First-principles data

Within r²SCAN, Ge3Si7 (space group I-4m2) is found to have an a of 3.895 Å, a length of lattice vector c of 27.54 Å, a calculated density of 3.296 g cm⁻³ and a mean distance to the closest neighbouring atom of 2.379 Å.
GaAl2N3 (space group I-4m2) (-3% (001) biaxial strain) was studied in GW (G0W0 from PBEsol), where its calculated band gap equals 4.38 eV. In experiments on GaAl2N3 (alloy, P63mc), the band gap is 4.87 eV (film, optical transmittance and reflectance).
SnMoS4 (space group Pm) was studied in HISS+SOC, where its N(E) within ~0.2 eV of EF equals 0.210 states/eV per atom.
MgZnHgO3 (space group P2/m) was studied in GGA-PBEsol, where its formation enthalpy equals -1.49 eV per atom.
Within MACE-MPA-0 (machine-learned potential), Ag2PbSiTe4 (space group I-42m) is found to have a formation enthalpy of -0.15 eV per atom.
Fe3Se (space group Cmcm) was studied in GGA-PBEsol, where its N(E) within ~0.2 eV of EF equals 0.911 states/eV per atom, its spin polarization near the Fermi level equals -21.11 %, its isotropic shear modulus μ (Hill approximation) equals 56.79 GPa, its VRH-averaged elastic modulus E equals 150.9 GPa, its maximum atom-resolved spin moment equals 2.702 μB and its Poisson's ratio (Voigt–Reuss–Hill average) equals 0.329.
Within LDA, germanium disulfide (space group P4_2/nmc) (remark: doubtful: it includes the strain energy of another functional's geometry) is found to have an energy relative to the I-42d phase of 8.12 meV atom⁻¹.
PdMgF6 (space group R-3) was studied in GGA-PBEsol, where its lowest optical phonon frequency at Γ (imaginary shown as negative) equals 131.6 1/cm, its average κL at 300 K equals 8.706 W/mK, its κph(300 K) perpendicular to the c axis equals 7.588 W/mK, its c-axis κ_lat at 300 K equals 10.94 W/mK and its mean phonon thermal conductivity κph at 300 K, excluding phonon-isotope scattering equals 8.764 W/mK.
CaAg2GeS4 (space group I222) ([100] axis strained uniaxially by +0.75%) was studied in r²SCAN, where its cell volume per atom equals 21.9 A^3/atom.
half-Heusler HfPdSn (-2.4% (111) biaxial strain) was studied in HSE06, where its calculated direct gap Eg,dir equals 1.581 eV.
Cr2InGaO8 (space group Imm2) was studied in GGA-PBEsol, where its formation enthalpy equals -1.63 eV per atom.
Ca2AuAg (space group Fm-3m) was studied in r²SCAN, where its N(E) within ~0.2 eV of EF equals 0.689 states/eV per atom, its average Fermi velocity equals 6.544 10⁵ m/s, its polarization-averaged intraband plasma energy equals 6.318 eV and its orientationally averaged ρλ figure of merit equals 9.554 10⁻¹⁶ Ω m².
Within SCAN, ZrVCu (space group Imma) (in the ZrVIr lattice) (remark: doubtful: the cells may be in different spin or electronic states, so their differences needn't come from the stated change) is found to have a N(E) within ~0.2 eV of EF of 0.863 states/eV per atom.
Within DD-RSH-CAM, LiTiRhPb (space group F-43m) (+1% uniaxial strain along [001]) is found to have a calculated band gap of 1.22 eV.
Within HSE06, Hf2CuNi3Al2 (space group P-4m2) is found to have a formation enthalpy of -0.57 eV per atom.
Li2AgSO4F (space group P-42m) was studied in SevenNet-l3i5 (machine-learned potential) (remark: doubtful: the cell and its end members may not have kept one structure), where its Ag3SO4F–Li3SO4F mixing energy (P-43m endmembers as reference) equals 46.92 meV atom⁻¹.
Within PET-MAD-S 1.6 (machine-learned potential), Fr2NbSeICl4 (space group I4mm) is found to have a cell volume per atom of 34.1 A^3/atom.
Cs4Ag2TaNbSe8 (space group F222) was studied in r²SCAN, where its formation enthalpy equals -1.15 eV per atom.
CaAuSi3 (space group I4mm) was studied in r²SCAN, where its cell volume per atom equals 18.5 A^3/atom.
Within GGA-PBEsol, LiRuCl6 (space group R-3) (remark: not the ground state) is found to have an isotropic shear modulus μ (Hill approximation) of 10.93 GPa, a VRH-averaged elastic modulus E of 27.11 GPa, an elastic stiffness constant C11 of 30.62 GPa, an elastic stiffness constant C12 of 8.94 GPa, an elastic stiffness constant C13 of 10.24 GPa and an elastic stiffness constant C33 of 37.52 GPa.
Within PET-OMat-S (machine-learned potential), Si3Ge2Sn (space group I-4m2) is found to have a lowest optical phonon frequency at Γ (imaginary shown as negative) of 64.64 1/cm.
Within r²SCAN, BiCuSeO (space group P4/nmm) (-1.5% biaxial strain in the (001) plane) is found to have an E_strain of 3.825 meV atom⁻¹ and an average in-plane stress (σxx + σyy)/2 (tensile > 0) of -2.415 GPa.
Y3Au2Ga (space group P4/mmm) (under uniaxial strain of +1.5% in the [100] direction, other dimensions fixed) was studied in MACE-MPA-0 (machine-learned potential), where its E_strain equals 1.852 meV atom⁻¹ and its uniaxial stress (tension positive) equals 1.657 GPa.
Within AM05, RhCd2 (space group P4/mmm) is found to have a N(E) within ~0.4 eV of EF of 0.375 states/eV per atom and a highest Γ-point phonon frequency of the simulation cell of 244.3 1/cm.